## CSiO4 (C2221)
PBE+D3(BJ) results
theoretical minimum direct band gap: 6.264 eV

## W3MoO12 (P4mm)
HSE06@PBE results
theoretical minimum direct band gap: 1.812 eV

## BN (F-43m), at 1.5 GPa
HSE06@PBE results
theoretical minimum direct band gap: 10.57 eV
observed: BN (hexagonal (h-BN), P63/mmc): smallest direct gap 6.45 eV (film, doped, 300 K, photocurrent excitation spectroscopy)

## rutile-type ZrO2 (P42/mnm, no. 136)
HSEsol results
theoretical minimum direct band gap: 5.112 eV
observed: ZrO2 (monoclinic, P21/c): smallest direct gap 5.3 eV (electron energy loss spectroscopy)

## In3Al4P3As4 (R3m)
DFT-r2SCAN results
theoretical minimum direct band gap: 1.361 eV

## GeTiO3 (Amm2), at 4 GPa
PBEsol+U results
theoretical minimum direct band gap: 2.660 eV

## F2 H2 In1 Li1 (R3m, no. 160), under 8 GPa pressure
PBE0@PBE results
theoretical minimum direct band gap: 4.960 eV

## Mo3 O12 W1 (Pm, no. 6), +1.2% uniaxial deformation along [100]
HSE06@PBE results
theoretical minimum direct band gap: 4.126 eV

## Cd1 Cl1 H1 Se1 (P63mc, no. 186)
DFT-PBE results
theoretical minimum direct band gap: 1.689 eV

## Cl1 Ga2 I1 Te2, isolated sheet
HSE03 results
theoretical minimum direct band gap: 2.579 eV

## Ge1 N8 Si5 (Pm, no. 6), +0.75% uniaxial deformation along [100]
GFN1-xTB (tight binding) results
theoretical minimum direct band gap: 5.138 eV

## Al1 O8 Sb1 Sr4 (C2/m, no. 12)
vdW-DF-cx results
theoretical minimum direct band gap: 2.591 eV